DFT results

Q: What does GGA-PBEsol give for a sheet of HfSnS2Se2?
A: The work function φ is 6.1 eV.

Q: What does GGA-PBEsol give for a neutral Na-on-Ta antisite defect in Na2TaNbO6 (R-3, rhombohedral) (40-atom supercell, referenced to the pure elements)?
A: The defect formation enthalpy ΔHf is 14.1 eV.

Q: What does r2SCAN+rVV10 give for a sheet of C (R-3m) (1 layer) (remark: doubtful)?
A: The work function φ is 4.3 eV.
As measured, C (P63/mmc) has a work function of 4.8 eV (film, 7 layers, Kelvin probe force microscopy in ultra-high vacuum).

Q: What does PBE+D3(BJ) give for a neutral Nb vacancy defect in NbWS4 (Pmmn, orthorhombic) (24 atoms/cell)?
A: The DOS within ~0.4 eV of EF is 0.498 states/eV per atom.

Task: estimate the PET-OMat-S (machine-learned potential) result for NbMoN2 (P3m1, trigonal).
Answer: ΔEf -0.8 eV/atom

Task: estimate the HSE result for InGa3Te4 (P3m1, trigonal).
Answer: computed largest gap near EF 0.812 eV and computed HOMO-LUMO gap 0.812 eV

Task: estimate the PET-OMat-S (machine-learned potential) result for the (010) surface plane of PdAuSn8 (C222, orthorhombic) (slab thickness = 5.8 Å).
Answer: surface energy σ 0.3 J/m^2

Task: estimate the optB88-vdW result for the (11-20) surface plane of Al2AsSb (R3m, rhombohedral) (slab thickness = 6.3 Å).
Answer: electron affinity 5.1 eV

Task: estimate the GGA-PBE result for a 2D sheet of α-germanium(II) selenide (Pnma, orthorhombic) (1L).
Answer: E_vac − E_VBM 4.5 eV
As measured, GeSe (orthorhombic (GeS-type, Pnma)) has an ionisation energy of 5.47 eV (photoemission).

Q: What does rev-vdW-DF2 give for a 2D sheet of SnSb2Te4 (R-3m, rhombohedral) (2 ML)?
A: The hole effective mass (harmonic mean over directions) is 1.509 m₀.

Q: What does HSE give for a neutral Sb vacancy in Sr2SbCl (P3m1) (36-atom cell) (remark: doubtful)?
A: The computed largest gap near EF is 0.684 eV.

Q: What does DFT-LDA give for the (0001) surface plane of ScInO3 (R-3, rhombohedral) (slab thickness = 18.9 Å)?
A: The E_vac − E_VBM is 6.5 eV.